Computed values

With r2SCAN, we obtain for Cu substituting for Fe (next to 8 Fe) in Fe5Co3 (space group R-3m) (1 in 20) a DOS within ~0.4 eV of E$_{F}$ of 0.333 states/eV per atom, a spin polarisation near the Fermi level of -16.16 %, a net μ$_{spin}$ per cell of 74.61 μ_B and a largest on-site spin moment of 3.023 μ_B. Calculations on the (010) facet of monoclinic sodium mercury selenide (NaHgSe) (space group C2/m) (8.0 Å film) with r2SCAN yield an electron affinity χ of 3.10 eV. With r2SCAN, we obtain for orthorhombic lanthanum scandium carbide (LaScC) (space group Pmmn) a DOS within ~0.4 eV of E$_{F}$ of 0.816 states/eV per atom. Calculations on orthorhombic titanium niobium germanide (TiNb$_{2}$Ge$_{6}$) (space group C222) with r2SCAN yield a cell parameter a of 4.948 angstrom, a lattice constant b of 8.594 angstrom, a c of 6.780 angstrom, a D$_{calc}$ of 7.712 g/cm3, an average nearest-neighbor distance ⟨d$_{NN}$⟩ of 2.662 angstrom and an average distance from Ge to its 10 nearest neighbors of 2.785 angstrom. With vdW-DF-cx, we obtain for a neutral vacancy on the Sb sublattice (next to 3 Sc and 3 Y) in rhombohedral yttrium scandium antimonide (Y$_{5}$Sc$_{3}$Sb$_{8}$) (space group R-3m) (32-atom cell) a calculated gap between the highest occupied and lowest unoccupied levels of 0.000 eV. Calculations on Ga replacing Cr in triclinic BaCrP$_{2}$O$_{7}$ (space group P-1) (1 in 4) with HSE06 (remark: doubtful: two programs disagree under PBEsol) yield a calculated gap between the highest occupied and lowest unoccupied levels of 1.856 eV and a net μ$_{spin}$ per cell of 13 μ_B. Calculations on a neutral vacancy on the Cs sublattice (site 3 of 3) in monoclinic Cs$_{3}$RbCd$_{2}$Pb$_{2}$ intermetallic (space group Pm) (32-atom cell, from the pure elements) with r2SCAN+rVV10 yield a formation energy of 1.32 eV. With PBEsol, we obtain for a neutral vacancy on the In sublattice in tetragonal lithium copper indium selenide (LiCuIn$_{2}$Se$_{4}$) (space group I-42m) (32-atom cell) a calculated largest energy gap near the Fermi level of 0.432 eV and a calculated gap between the highest occupied and lowest unoccupied levels of 0.000 eV. In experiments on undoped LiCuIn2Se4 (alloy, I-42d), the band gap is 1.5 eV. Calculations on monoclinic cadmium mercury zinc telluride (CdHgZn$_{2}$Te$_{4}$) (space group Cm) with Stillinger-Weber (force field) (remark: without LO-TO splitting) yield a maximum zone-center phonon frequency (no LO-TO splitting) of 264 cm⁻¹. With PBEsol, we obtain for orthorhombic titanium carbide (Ti$_{3}$C) (space group Immm) a volume of 14.2 A^3/atom. Calculations on a neutral vacancy on the O sublattice (site 2 of 2) in alpha-CuP$_{2}$O$_{4}$H$_{4}$ (44-atom cell) with r2SCAN+D3(BJ) yield an average outward displacement of the defect's nearest neighbors of -0.460 angstrom and a greatest distance moved by any host atom of 0.869 angstrom. Calculations on tetragonal Al$_{5}$As$_{4}$Bi (space group I-4) with GFN1-xTB (tight binding) yield a volume of 24.5 A^3/atom.